With PET-OMat-S (machine-learned potential), we obtain for β-niobium hemicarbide a volume of 14.3 Å³/atom. Calculations on intermetallic YRuPt in #74 with DFT-PBEsol yield a volume of 17.7 Å³/atom. With r2SCAN+D3(BJ), we obtain for platinum tin vanadium sulfide (PtSn2V2S10) in #164 a volume of 20.0 Å³/atom. With DFT (r2SCAN), we obtain for Ti5CrMn6 in Immm a volume of 12.6 Å³/atom. With DFT (r2SCAN), we obtain for intermetallic CeIr3 in #166 (+1.6% strain applied along the [11-20] axis) a volume of 17.9 Å³/atom. In the lab, unstrained CeIr3 (R-3m) shows a volume of 17.65 Å³/atom (diffraction). With SevenNet-0 (machine-learned potential), we obtain for cubic barium metatitanate a volume of 13.1 Å³/atom. When it is measured, the volume is 13.14 Å³/atom (298 K, diffraction). Calculations on Hg2SSe in #160 (R3m ordered phase, 50% dissimilar pairs) with PET-OMat-S (machine-learned potential) yield a volume of 28.9 Å³/atom. Calculations on C6H5N3OS in #4 (at a pressure of 6 GPa) with r2SCAN+D3(BJ) yield a volume of 8.3 Å³/atom. Measurements on C6H5N3OS (P21) at ambient pressure find a volume of 10.86 Å³/atom (diffraction).